Simulation summary

According to PBEsol+D3(BJ), Mg3PBr3 (Pm) (remark: doubtful: it includes the strain energy of another functional's geometry) has an E_form of -1.20 eV/atom.
According to rVV10, NbPt2S3Se3 (Cm) has an E_form of -0.52 eV/atom.
At the WC level, Cd2Mg2S3Se (Pmm2) shows an E_form of -1.06 eV/atom.
According to BEEF-vdW, CdTlF6 (P-1) has an E_form of -1.73 eV/atom.
According to LAK, Ti2N (P-31m) has an E_form of -1.31 eV/atom. Experiment gives Ti2N (P42/mnm) a formation enthalpy of -397.4 kJ/mol (handbook value quoted as experimental).
At the PET-OMat-S (machine-learned potential) level, CsZnAs (P63/mmc) shows an E_form of -0.43 eV/atom.
According to LAK, Be2GeSiAs4 (I-4) (remark: doubtful: it includes the strain energy of another functional's geometry) has an E_form of -0.23 eV/atom.
At the r2SCAN meta-GGA level, Sn2F3Cl (Cmcm) shows an E_form of -2.08 eV/atom.